ordered Ba₀.₇₅Ca₀.₂₅Te (Cmmm, no. 65), (001) biaxial strain, ε = +2%; r2SCAN; cell parameter a: 9.964 Å; lattice parameter b: 14.08 Å; unit-cell parameter c: 4.814 Å; calculated density: 4.732 g/cc; average nearest-neighbor distance: 3.423 Å; minimum first-shell coordination distance d_min of Ca: 3.345 Å
Au₃NbSeTe₃ (R3m, no. 160); r2SCAN; cell parameter a: 8.705 Å; unit-cell parameter c: 11.02 Å; calculated density: 7.896 g/cc; average nearest-neighbor distance: 2.616 Å
NbAu2 (P6/mmm), at 8 GPa; r2SCAN; cell parameter a: 4.603 Å; unit-cell parameter c: 2.711 Å; calculated density: 16.25 g/cc; average nearest-neighbor distance: 2.675 Å; minimum first-shell coordination distance d_min of Nb: 2.711 Å; maximum first-shell bond length around niobium: 2.983 Å [experimental value: NbAu2 (P6/mmm) at ambient pressure: a = 4.63, c = 2.73 Å (diffraction)]
ordered Ga₀.₅Al₀.₅N (R3m, no. 160), under 4 GPa pressure; r2SCAN; cell parameter a: 3.117 Å; unit-cell parameter c: 15.28 Å; calculated density: 4.833 g/cc; average nearest-neighbor distance: 1.890 Å; minimum first-shell coordination distance d_min of Al: 1.871 Å; maximum first-shell bond length around aluminum: 1.894 Å
FeCo2Ga (Fm-3m), +0.75% uniaxial strain along [111]; r2SCAN; cell parameter a: 5.680 Å; calculated density: 8.826 g/cc; average nearest-neighbor distance: 2.454 Å; minimum first-shell coordination distance d_min of Fe: 2.454 Å; maximum first-shell bond length around iron: 2.475 Å; average transverse strain: -0.153 % [experimental value: unstrained FeCo2Ga (Fm-3m): a = 5.751 Å (powder X-ray diffraction)]
BaSiO₃ (R3̄m, no. 166); r2SCAN; cell parameter a: 5.552 Å; unit-cell parameter c: 19.97 Å; calculated density: 5.985 g/cc; average nearest-neighbor distance: 2.008 Å; minimum first-shell coordination distance d_min of Si: 1.789 Å; maximum first-shell bond length around silicon: 1.859 Å [experimental value: BaSiO3 (orthorhombic, P212121): density = 4.399 g/cm³ (298 K)]
HfRuAl₂ intermetallic (I4̄m2, no. 119); PBEsol; cell parameter a: 4.443 Å; unit-cell parameter c: 6.269 Å; calculated density: 8.951 g/cc; average nearest-neighbor distance: 2.719 Å; mean nearest-neighbour (NN) distance of hafnium for a coordination number of 8: 2.719 Å
Zr3Ta2AlC2 (P3m1); r2SCAN; cell parameter a: 3.193 Å; unit-cell parameter c: 15.03 Å; calculated density: 8.593 g/cc; average nearest-neighbor distance: 2.431 Å
In₅P₂AsSb₂ (I4̄m2, no. 119); r2SCAN; cell parameter a: 4.394 Å; unit-cell parameter c: 30.93 Å; calculated density: 5.308 g/cc; average nearest-neighbor distance: 2.666 Å
Nb₂Mo₂CN₂ (Imm2, no. 44); r2SCAN; cell parameter a: 4.337 Å; lattice parameter b: 4.371 Å; unit-cell parameter c: 8.521 Å; calculated density: 8.589 g/cc; average nearest-neighbor distance: 2.142 Å
copper zinc telluride (CuZn₃Te₄) (P4̄3m, no. 215); r2SCAN; cell parameter a: 6.040 Å; calculated density: 5.804 g/cc; average nearest-neighbor distance: 2.588 Å; minimum first-shell coordination distance d_min of Te: 2.560 Å; maximum first-shell bond length around tellurium: 2.634 Å
ordered AlAs₀.₂Sb₀.₈ (R3m, no. 160), under 1.5 GPa pressure; r2SCAN; cell parameter a: 4.268 Å; unit-cell parameter c: 52.31 Å; calculated density: 4.207 g/cc; average nearest-neighbor distance: 2.588 Å; minimum first-shell coordination distance d_min of As: 2.452 Å; maximum first-shell bond length around arsenic: 2.560 Å
KB3S5 (P1); r2SCAN; cell parameter a: 5.481 Å; lattice parameter b: 6.072 Å; unit-cell parameter c: 6.206 Å; calculated density: 2.050 g/cc; average nearest-neighbor distance: 1.977 Å
cesium magnesium silver sulfide (CsMgAgS₂) (Cmme, no. 67), (010) biaxial strain, ε = -3%; HSE06; cell parameter a: 6.100 Å; lattice parameter b: 14.64 Å; unit-cell parameter c: 6.075 Å; calculated density: 4.031 g/cc; average nearest-neighbor distance: 2.622 Å; minimum first-shell coordination distance d_min of S: 2.369 Å
calcium tin sulfide (CaSnS₂) (P4/mmm, no. 123), (001) biaxial strain, ε = -3%; r2SCAN; cell parameter a: 3.951 Å; unit-cell parameter c: 5.808 Å; calculated density: 4.083 g/cc; average nearest-neighbor distance: 2.794 Å; minimum first-shell coordination distance d_min of S: 2.794 Å; maximum first-shell bond length around sulfur: 2.904 Å
CsGaTe2 (C2/c); PBEsol; cell parameter a: 8.060 Å; lattice parameter b: 12.87 Å; unit-cell parameter c: 6.661 Å; calculated density: 4.854 g/cc; average nearest-neighbor distance: 2.949 Å; conventional unit cell angle β: 114.9 °
In₃GaSbPAs₂ (Cm, no. 8); r2SCAN; cell parameter a: 14.20 Å; lattice parameter b: 4.282 Å; unit-cell parameter c: 7.438 Å; calculated density: 5.341 g/cc; average nearest-neighbor distance: 2.554 Å; conventional unit cell angle β: 99.75 °
WZnAl₂ intermetallic (I4̄m2, no. 119); r2SCAN; cell parameter a: 3.703 Å; unit-cell parameter c: 8.457 Å; calculated density: 8.684 g/cc; average nearest-neighbor distance: 2.618 Å
beryllium zinc telluride (BeZn₃Te₄) (I4̄2m, no. 121), (001) biaxial strain, ε = +2%; r2SCAN; cell parameter a: 6.122 Å; unit-cell parameter c: 11.73 Å; calculated density: 5.406 g/cc; average nearest-neighbor distance: 2.551 Å; minimum first-shell coordination distance d_min of Te: 2.486 Å; maximum first-shell bond length around tellurium: 2.677 Å
InGaScAsS₃ (Cm, no. 8); r2SCAN (remark: doubtful: two programs disagree under PBEsol); cell parameter a: 13.90 Å
LaCoNiAs2 (I-4m2), -1% uniaxial strain along [001]; PBEsol; cell parameter a: 4.074 Å; unit-cell parameter c: 9.998 Å; calculated density: 8.134 g/cc; average nearest-neighbor distance: 2.504 Å; minimum first-shell coordination distance d_min of La: 3.186 Å; maximum first-shell bond length around lanthanum: 3.224 Å
rock-salt CdS (Fm-3m), +1% uniaxial strain along [111]; r2SCAN; cell parameter a: 5.467 Å; calculated density: 5.873 g/cc; average nearest-neighbor distance: 2.734 Å; minimum first-shell coordination distance d_min of S: 2.734 Å; maximum first-shell bond length around sulfur: 2.734 Å; average transverse strain: -0.303 % [experimental value: unstrained CdS (Fm-3m): a = 5.464 Å (powder); unstrained CdS (greenockite, hexagonal, P63mc): density = 4.82 g/cm³]
ordered Zn₀.₄Hg₀.₆Te (I4̄m2, no. 119); r2SCAN; cell parameter a: 4.504 Å; unit-cell parameter c: 32.11 Å; calculated density: 6.989 g/cc; average nearest-neighbor distance: 2.735 Å
Al5PSb4 (R3m), at 4.5 GPa; r2SCAN; cell parameter a: 4.180 Å; unit-cell parameter c: 51.33 Å; calculated density: 4.188 g/cc; average nearest-neighbor distance: 2.527 Å; minimum first-shell coordination distance d_min of Sb: 2.586 Å; maximum first-shell bond length around antimony: 2.615 Å